Crystal & Space group & Functional & Result & observed \\
\hline
MgNaH$_{3}$ & R-3c & r2SCAN+rVV10 & enthalpy of formation -0.31 eV atom⁻¹ & MgNaH3 (Pnma): formation enthalpy -145 kJ/mol (from hydrogen's equilibrium pressures) \\
TaBiO$_{4}$ & P2/c & HSE06 hybrid DFT & calculated minimum direct band gap 3.97 eV & TaBiO4 (P-1): band gap 2.77 eV (powder, UV-visible diffuse reflectance) \\
Ag2InS2I & Cmc21 & r2SCAN+rVV10 & density 5.35 g cm⁻³; energy above the convex hull of competing phases 24 meV atom⁻¹; E$_{coh}$ 3.20 eV atom⁻¹ & - \\
Mo$_{2}$KSbO$_{8}$ & P-1 & r2SCAN meta-GGA & density 4.29 g cm⁻³; energy above the convex hull of competing phases -4 meV atom⁻¹; E$_{coh}$ 5.15 eV atom⁻¹ & - \\